Calculations on KNa₂TlBr₂Cl₂ in P2/m with HSE06+BSE yield a binding energy of the lowest direct exciton of 0.963 eV, an energy of the lowest bright exciton of 3.821 eV and a refractive index at 589 nm with excitons of 2.033. With HISS, we obtain for Ta₂W₃Ti₄ in P3̄m1 a theoretical band gap of 0.00 eV. Calculations on As4Se3O4 in Amm2 with DFT-HSE06 yield a volume of 16.8 Å³/atom. Calculations on SrRuO3 in I4/mcm (-2% uniaxial strain along [001]) with DFT-PBEsol (remark: doubtful) yield a volume of 11.8 Å³/atom. When unstrained SrRuO3 (Pnma) is measured, the volume is 12.08 Å³/atom (diffraction).